{"formula": "tetragonal La2IrSi2", "sg": "P4/mbm, #127", "xc": "PBE", "E_f [eV/atom]": -0.8}
{"formula": "monoclinic Na2ThS3", "sg": "C2/m, #12", "xc": "HSEsol", "magnetic moment [Bohr magnetons per atom]": 0.0}
{"formula": "orthorhombic Mn3Rh", "sg": "Immm, #71", "xc": "r2SCAN", "E_f [eV/atom]": -0.3}
{"formula": "NaSn2Cl5", "sg": "I4/mcm", "xc": "r2SCAN+rVV10", "E_f [eV/atom]": -1.4}
{"formula": "tetragonal SrNdFeO4", "sg": "I4mm, #107", "xc": "r2SCAN+U", "remark": "4f levels left out", "calculated bandgap energy [eV]": 2.7}
{"formula": "rhombohedral RhPS", "sg": "R3, #146", "xc": "PBE", "mass per unit volume [g cm⁻³]": 6.00, "cohesive energy Ec [eV/atom]": 4.84, "measured": "RhPS (pyrite type): density = 6.14 g/cm³ (298 K, X-ray density)"}
{"formula": "orthorhombic CaCl2", "sg": "Pnma, #62", "xc": "PBE", "mass per unit volume [g cm⁻³]": 2.29, "E_hull (compound itself excluded from the hull) [meV per atom]": 15, "cohesive energy Ec [eV/atom]": 4.02, "measured": "CaCl2 (Pnnm): cohesive energy = 290.8 kcal/mol (standard atomization enthalpy); CaCl2 (hydrophilite, Pnnm): density = 2.15 g/cm³"}
{"formula": "rhombohedral Ba2Pt", "sg": "R-3m, #166", "xc": "PBE", "V/N [Å3/atom]": 46}
{"formula": "chalcopyrite CuBS2", "xc": "PBE", "calculated smallest direct gap [eV]": 1.74, "measured": "optical gap = 3.61 eV (at an unstated temperature, by diffuse reflectance, on a powder)"}
{"formula": "hexagonal KBe2H5", "sg": "P6mm, #183", "xc": "r2SCAN", "magnetic moment [Bohr magnetons per atom]": 0.0}
{"formula": "CuBe", "sg": "Pm-3m", "xc": "r2SCAN+rVV10", "energy of the top of the occupied d states [eV]": -2.69}
{"formula": "YCBr", "sg": "C2/m", "xc": "r2SCAN+rVV10", "mass per unit volume [g cm⁻³]": 4.67, "E_hull (compound itself excluded from the hull) [meV per atom]": -9, "cohesive energy Ec [eV/atom]": 5.82, "DOS at EF [per eV per atom]": 0.24}
{"formula": "rhombohedral CoMn(BO3)2", "sg": "R-3, #148", "xc": "r2SCAN+U", "V/N [Å3/atom]": 9}
{"formula": "rhombohedral Eu2GaAl3", "sg": "R-3m, #166", "xc": "r2SCAN", "magnetic moment [Bohr magnetons per atom]": 0.0}
{"formula": "LaOsO4", "sg": "P2/c", "xc": "r2SCAN", "V/N [Å3/atom]": 14}
{"formula": "orthorhombic Tl3NiCl5", "sg": "Cmcm, #63", "xc": "r2SCAN+U", "maximum local moment m_max [μ_B]": 1.65, "magnetization [T]": 0.00, "min(E_non-FM) − EFM [meV per magnetic atom]": -7.2}
{"formula": "trigonal Tl2Ca3(CN2)4", "sg": "P-3m1, #164", "xc": "r2SCAN+rVV10", "V/N [Å3/atom]": 16}
{"formula": "CaCrO2", "sg": "P4/mmm", "xc": "r2SCAN linear response", "energy width of the spin-wave dispersion from a linear-response (LR) calculation [meV]": 180, "Curie-Weiss temperature from linear response [K]": -1228, "spin-wave velocity (linear response) [km s⁻¹]": 72.6}
{"formula": "tetragonal In2SnTe4", "sg": "I422, #97", "xc": "r2SCAN+rVV10", "magnetic moment [Bohr magnetons per atom]": 0.0}
{"formula": "hexagonal YCuSi", "sg": "P-62m, #189", "xc": "PBE", "magnetic moment [Bohr magnetons per atom]": 0.0}
{"formula": "CsNiCrF6", "sg": "F-43m", "xc": "PBE", "magnetic moment [Bohr magnetons per atom]": 0.6}
{"formula": "tetragonal Dy2MgSn2", "sg": "P4/mbm, #127", "xc": "PBE", "remark": "4f moments left out", "magnetic moment [Bohr magnetons per atom]": 0.0}
{"formula": "tetragonal NaLi2VO4", "sg": "I-42m, #121", "xc": "r2SCAN", "magnetic moment [Bohr magnetons per atom]": 0.0}
{"formula": "ScCo3C", "sg": "Pm-3m", "case": "no spin", "xc": "r2SCAN", "V/N [Å3/atom]": 11}
{"formula": "PbZrF8", "sg": "I-4m2", "xc": "r2SCAN+rVV10", "V/N [Å3/atom]": 12}
{"formula": "monoclinic Lu(OH)3", "sg": "Cc, #9", "xc": "r2SCAN+D4", "E_hull (compound itself excluded from the hull) [meV per atom]": 18}
{"formula": "hexagonal Na2Cu2SeS", "sg": "P-6m2, #187", "xc": "r2SCAN", "magnetic moment [Bohr magnetons per atom]": 0.0}
{"formula": "KAgF4", "sg": "P4/mmm", "xc": "PBE", "mass per unit volume [g cm⁻³]": 3.05, "E_hull (compound itself excluded from the hull) [meV per atom]": 59, "cohesive energy Ec [eV/atom]": 3.05, "measured": "KAgF4 (KBrF4 type, I4/mcm): density = 3.81 g/cm³ (powder, X-ray density)"}
{"formula": "FeTiO4", "sg": "I41md", "xc": "r2SCAN+U", "B0 [GPa]": 194}
{"formula": "orthorhombic TmNi2In3", "sg": "Imm2, #44", "xc": "r2SCAN", "remark": "4f moments left out", "magnetic moment [Bohr magnetons per atom]": 0.0}
{"formula": "tetragonal BeAlF5", "sg": "P4/n, #85", "xc": "HSE06", "calculated smallest direct gap [eV]": 10.87}
{"formula": "orthorhombic RaIBr", "sg": "Pnma, #62", "xc": "HSE06", "calculated smallest direct gap [eV]": 4.69}